Q: What does a learned potential, at 300 K with vibrations, on a structure that the potential relaxed and DFT didn't give for CuAl5S8 (F-43m)?
A: The volume at 300 K with vibrations by a learned potential is 17.56 Å³ per atom.

Q: What does a learned potential, at 300 K with vibrations, on a structure that the potential relaxed and DFT didn't give for zinc-blende AlAs (F-43m)?
A: The volume at 300 K with vibrations by a learned potential is 22.69 Å³ per atom.
Experimentally, it has a volume of 22.67 Å³/atom (diffraction).

Task: estimate the a learned potential, at 300 K with vibrations, on a structure that the potential relaxed and DFT didn't result for Li3Au2In3 (R3m).
Answer: volume at 300 K with vibrations by a learned potential 17.81 Å³ per atom